| compound | space group | system | method | remark | result | experimental value |
|---|---|---|---|---|---|---|
| Mn2CoFe | P4/mmm | - | DFT (r2SCAN) | doubtful | volume 12 Å³ per atom | - |
| MnS | Cmc21 | +1.5% uniaxial strain along [100], other dimensions held | DFT-LDA | doubtful | electron band mass 2.47 m_0 | - |
| Pd2InBi | Pmn2_1 | - | PET-OMAD-S (machine-learned potential) | - | E_f -0.4 eV per atom | - |
| LiPd4PBi2 | P4/mmm | on the lattice of LiCo4PBi2 | DFT (PBEsol) | - | average DOS within approximately ±0.2 eV of the Fermi level 0.418 states/eV per atom | - |
| Si3C2Ge | I-4m2 | - | DFT (r2SCAN) | - | E_f 0.3 eV per atom | - |
| cubic TiO2 | Fm-3m | - | DFT (r2SCAN) | - | volume 9 Å³ per atom | TiO2 (P42/mnm): volume = 10.38 Å³/atom (diffraction) |
| ZrGeSb | P4/nmm | +4.5% shear strain between [100] and [001] | DFT (PBEsol) | - | ⟨dNN⟩ 2.793 angstrom; smallest first-neighbour distance of zirconium 2.808 angstrom; distance from zirconium to the furthest atom in its first coordination sphere 3.102 angstrom | - |
| FePd | P-6m2 | - | DFT (PBEsol) | - | in-plane Drude plasma frequency 6.471 eV; Drude plasma energy ħω_p along the c axis 5.046 eV; direction-averaged ρλ 8.266 10⁻¹⁶ Ω m²; resistivity–mean free path product in the basal plane 7.175 10⁻¹⁶ Ω m²; ρ0λ along c 11.88 10⁻¹⁶ Ω m²; νH 0.331 | - |
| cubic K2SnBr6 | - | +0.8% biaxial strain in the (001) plane | DFT (r2SCAN) | - | volume 34 Å³ per atom | - |
| CdZnTe2 | P3m1 | +2% biaxial strain in the (0001) plane, other dimensions held | RPBE | - | computed energy band gap 0.8 eV | - |
| HfTiO4 | Pc | - | hybrid DFT (HSE06) | - | computed direct band gap 4.710 eV | - |
| MgZnO2 | Pm | -1.5% biaxial strain in the (001) plane | MACE-MPA-0+D3(BJ) (machine-learned potential) | - | volume 12 Å³ per atom | - |
| BiSbTe3 | - | sheet, +3% biaxial strain in its plane | DFT (PBE) | - | ionisation energy 5.3 eV | - |
| WCrS4 | P-6m2 | - | rev-vdW-DF2 | - | E_f -0.9 eV per atom | - |
| Mg3Ru2 | P4132 | -1% biaxial strain in the (001) plane | PET-OMAD-S (machine-learned potential) | - | volume 16 Å³ per atom | unstrained Mg3Ru2 (P4132): volume = 16.68 Å³/atom (293 K, diffraction) |
| CuAu-ordered GaAlAs2 | P-4m2 | -0.5% biaxial strain in the (001) plane | DFT (PBE) | - | lattice strain Δd/d0 of the (001) planes 0.451 % | - |